DFT results

Compound & Space group & Method & Volume [Å³/atom] & expt. \\
\hline
YNiIn2 & Cmcm & DFT-r2SCAN & 20.6 & volume = 20.52 Å³/atom (diffraction) \\